Simulation summary

Q: What does DFT-LDA give for Zn2AsI (space group R3m)?
A: The volume is 26 A^3/atom.

Q: What does SevenNet-l3i5 (machine-learned potential) give for Zr3TiO6Se2 (space group Pm)?
A: The volume is 16 A^3/atom.

Q: What does GGA-PBEsol give for CSi7 (space group Amm2)?
A: The volume is 17 A^3/atom.

Task: estimate the PBE+D3(BJ) result for ordered GeS1.75Se0.25 (space group P3m1).
Answer: volume 20 A^3/atom

Q: What does r²SCAN give for Al2CO (space group P-6m2) (under 3 GPa)?
A: The volume is 10 A^3/atom.

Task: estimate the MACE-MPA-0 (machine-learned potential) result for CaPbZr2O6 (space group P4/mmm).
Answer: volume 15 A^3/atom

Q: What does DFT-LDA give for ordered Ge0.875Si0.125 (space group Pmn21)?
A: The volume is 21 A^3/atom.

Task: estimate the PBE+D3(BJ) result for ordered GaSe0.25S0.75 (space group P3m1) (+3.6% (0001) biaxial strain).
Answer: volume 24 A^3/atom

Task: estimate the SCAN result for cubic InP (space group F-43m) (-2% (001) biaxial strain).
Answer: volume 25 A^3/atom
In experiments on unstrained InP (F-43m), the volume is 25.27 Å³/atom (diffraction).

Q: What does GFN1-xTB (tight binding) give for GaAlAs2 (space group P3m1) (-1.6% biaxial strain in the (0001) plane)?
A: The volume is 22 A^3/atom.

Task: estimate the DFT-LDA result for TiRh (space group P4/nmm).
Answer: volume 14 A^3/atom
Measurements on TiRh (P4/mmm) find a volume of 14.95 Å³/atom (diffraction).

Task: estimate the DFT-LDA result for Ta2NbGe6 (space group C222).
Answer: volume 16 A^3/atom

Q: What does GGA-PBEsol give for Sn (space group P63/mmc)?
A: The volume is 35 A^3/atom.
In the lab, Sn (I41/amd) shows a volume of 27.05 Å³/atom (diffraction).

Q: What does PET-OMat-S+D3(BJ) (machine-learned potential) give for AlBNP (space group P-6m2)?
A: The volume is 14 A^3/atom.

Task: estimate the MACE-MPA-0 (machine-learned potential) result for half-Heusler TiFeTe.
Answer: volume 16 A^3/atom

Task: estimate the GGA-PBEsol result for B1 NbC.
Answer: volume 11 A^3/atom
When it is measured, the volume is 11.16 Å³/atom (diffraction).